Within DFT-PBEsol, Mg2SiO4 (Pbam) is found to have a mass density of 3.777 g/cc, an average nearest-neighbor distance of 1.869 Å, an a of 5.005 Å, a length of lattice vector b of 8.780 Å, a unit cell dimension c of 2.815 Å and a shortest distance between magnesium and a neighbouring atom of 2.048 Å. In the lab, Mg2SiO4 (olivine, Pnma) shows a density of 3.217 g/cm³.
Within DFT (r2SCAN), Nb4Hf2C3 (C2/m) is found to have a mass density of 9.553 g/cc, an average nearest-neighbor distance of 2.204 Å, an a of 16.59 Å, a length of lattice vector b of 3.163 Å, a unit cell dimension c of 5.068 Å and a β (conventional cell) of 91.28 °.
collapsed tetragonal CaFe2As2 (I4/mmm) was studied in DFT-PBEsol, where its mass density equals 6.340 g/cc, its average nearest-neighbor distance equals 2.448 Å, its a equals 3.936 Å, its unit cell dimension c equals 10.20 Å and its ⟨d⟩ from the Fe site to its 4 NNs equals 2.282 Å. In experiments on it, a = 3.885 Å (tetragonal ThCr2Si2 type, 300 K, diffraction).
Within DFT-PBEsol, Sr2TiZrO6 (P4/mmm) is found to have a mass density of 5.228 g/cc, an average nearest-neighbor distance of 2.134 Å, an a of 4.036 Å, a unit cell dimension c of 8.002 Å and a ⟨d⟩ from the Zr site to its 6 NNs of 2.043 Å.